Calculated properties

AlAu3O6 [C2/m] (+0.5% uniaxial strain along [010]) was studied in DD-r2SCANH, where its calculated smallest direct gap equals 2.642 eV. Within optPBE-vdW, monoclinic InAl3P2SbAs [Cm] is found to have a calculated smallest direct gap of 0.891 eV. Within LDA+U, trigonal NiPt3O8 [P-3m1] (biaxial ε∥ = +2.25%, (0001) plane) is found to have a calculated smallest direct gap of 0.750 eV. Within DFT-HSE06, tetragonal strontium metatantalate [P4/mmm] is found to have a calculated smallest direct gap of 4.182 eV, a Hill shear modulus of 104.4 GPa, a Hill-averaged Young's modulus of 270.8 GPa, a stiffness matrix element C11 of 469.8 GPa, a stiffness matrix element C12 of 69.08 GPa and a stiffness matrix element C13 of 119.9 GPa. Measurements on SrTa2O6 (orthorhombic, Pnma) find a band gap of 4.4 eV. Within DFT-HSE06, monoclinic SbIn3S4Te2 [Cm] is found to have a calculated smallest direct gap of 2.322 eV. Within TM, orthorhombic WMoTe4 [Amm2] is found to have a calculated smallest direct gap of 1.059 eV. Within DFT-PBEsol, tetragonal Mg2ZnSe2Te [I-4m2] is found to have a calculated smallest direct gap of 1.595 eV. Within DFT-HSE06, rhombohedral Sc3IrO6 [R-3] is found to have a calculated smallest direct gap of 3.866 eV. triclinic C10H14O4Pt [P-1] (biaxial ε∥ = +0.5%, (001) plane) was studied in DFT-HSE06, where its calculated smallest direct gap equals 3.655 eV. Within PBE0, rocksalt rubidium fluoride [Fm-3m] is found to have a calculated smallest direct gap of 8.642 eV. In experiments on RbF (Fm-3m), the band gap is 10.35 eV (NaCl structure). Within HSEsol, tetragonal bismuth oxide [P-421c] is found to have a calculated smallest direct gap of 2.738 eV. Experiment gives it a band gap of 2.58 eV (β, tetragonal). Within BLYP, trigonal Ba3As2S8 [P-3m1] is found to have a calculated smallest direct gap of 1.183 eV. RbSrCl3 [P4/mbm] was studied in DFT-HSE06, where its calculated smallest direct gap equals 6.252 eV. B1 yttrium nitride (biaxial ε∥ = -1%, (111) plane) was studied in evGW0@r2SCAN, where its calculated smallest direct gap equals 1.274 eV. When unstrained YN (Fm-3m) is measured, the smallest direct gap is 1.45 eV (powder, optical absorption edge). monoclinic La2YIn3S6 [C2/m] was studied in DFT (LDA), where its calculated smallest direct gap equals 1.499 eV. Within GW (G0W0 from r2SCAN), HfS2 [P-6m2] is found to have a calculated smallest direct gap of 2.013 eV and a median optical transition energy of 6.643 eV.